First-principles data

Hf3ZrO8 (space group P-4m2); revPBE (remark: doubtful: it includes the strain energy of another functional's geometry); E_f -3.25 eV atom⁻¹
Ta₃MnS₆ (space group P6₃/mcm, hexagonal); MACE-MPA-0 (machine-learned potential); E_f -1.04 eV atom⁻¹
YGa₂N₃ (space group P3m1, trigonal); DFT-LDA; E_f -1.01 eV atom⁻¹
LiRhCuBi (space group F-43m); MACE-MPA-0 (machine-learned potential); E_f -0.12 eV atom⁻¹
Zr₅C₂N₃ (space group R-3m, rhombohedral); PET-MAD-S 1.6 (machine-learned potential); E_f -1.67 eV atom⁻¹
ordered GaSb₀.₂₅As₀.₇₅ (space group P-43m, cubic); PET-MAD-S 1.6+D3(BJ) (machine-learned potential); E_f -0.36 eV atom⁻¹
SnSi₃CGe₃ (space group Cm, monoclinic); revTPSS (remark: doubtful: it includes the strain energy of another functional's geometry); E_f 0.22 eV atom⁻¹
BiAlPAs (space group P3m1, trigonal); GGA-PBE; E_f -0.13 eV atom⁻¹
IrCuAl (space group P3m1); GGA-PBE; E_f -0.23 eV atom⁻¹
Cr3Ru3P2 (space group Pm); GGA-PBEsol; E_f -0.11 eV atom⁻¹
PbCdSSe (space group Amm2); rev-vdW-DF2; E_f -0.40 eV atom⁻¹
Cd₂InN (space group Cmcm, orthorhombic); GGA-PBE; E_f 0.44 eV atom⁻¹
phenacite-type Ge₃N₄; MACE-MPA-0+D3(BJ) (machine-learned potential); E_f -0.21 eV atom⁻¹ [experiment: Ge3N4 (phase not stated): formation enthalpy -15.1 kcal/mol (298 K)]
PbGeSb2TeSe4 (space group Cm); r²SCAN; E_f -0.26 eV atom⁻¹
Hf₃Co₄Ni₂Si₆ (space group Fmmm, orthorhombic); r²SCAN (remark: doubtful: it includes the strain energy of another functional's geometry); E_f -0.73 eV atom⁻¹
NaLiAl₂O₄ (space group C222₁, orthorhombic); GGA-PBEsol; E_f -2.65 eV atom⁻¹
InSe (space group I4/mcm, tetragonal); DFT-LDA; E_f -0.41 eV atom⁻¹ [experiment: InSe (R3m): formation enthalpy -118 kJ/mol, or -0.611 eV per atom (at 298 K)]
Fe₃Cu (space group Cmmm, orthorhombic); GGA-PBEsol; E_f 0.15 eV atom⁻¹
MgSb₂ (space group P2₁/m, monoclinic); r²SCAN (remark: doubtful: it includes the strain energy of another functional's geometry); E_f -0.08 eV atom⁻¹
MnSe2 (space group Pa-3); r²SCAN (remark: doubtful); E_f -0.61 eV atom⁻¹
MgCdV₃O₈ (space group P6₃mc, hexagonal); PBE+U; E_f -2.38 eV atom⁻¹
ordered AuCl₀.₅Br₀.₅ (space group Amm2, orthorhombic); GGA-PBE (remark: doubtful: it includes the strain energy of another functional's geometry); E_f 0.11 eV atom⁻¹
Li₂Ca₂Mg₂O₅ (space group P-3m1, trigonal); revTPSS (remark: doubtful: it includes the strain energy of another functional's geometry); E_f -2.55 eV atom⁻¹
Ni₂PI (space group P-6m2, hexagonal); PET-OMat-S (machine-learned potential); E_f -0.06 eV atom⁻¹
CuSc₂Al₃O₈ (space group P1, triclinic); r²SCAN (remark: doubtful: it includes the strain energy of another functional's geometry); E_f -3.11 eV atom⁻¹
SnGe3HfSiN8 (space group Pm); WC (remark: doubtful: it includes the strain energy of another functional's geometry); E_f -0.36 eV atom⁻¹
Pd2Ni6GeSi3 (space group Pm); SevenNet-l3i5 (machine-learned potential); E_f -0.51 eV atom⁻¹
Cd7HgTe8 (space group Cm); SevenNet-0 (machine-learned potential); E_f -0.45 eV atom⁻¹
CdZn₂O₃ (space group P3m1, trigonal); DFT-LDA (remark: doubtful: it includes the strain energy of another functional's geometry); E_f -1.43 eV atom⁻¹
Mg₂CdZn₂O₅ (space group R3m, rhombohedral), R3m-ordered, unlike-pair fraction 30%; SevenNet-l3i5 (machine-learned potential); E_f -1.79 eV atom⁻¹
Mg₅Cu₂O₇ (space group C2/m, monoclinic); SevenNet-0 (machine-learned potential); E_f -2.07 eV atom⁻¹
W₃Ge₂Si₄ (space group Cm, monoclinic); DFT-LDA; E_f -0.28 eV atom⁻¹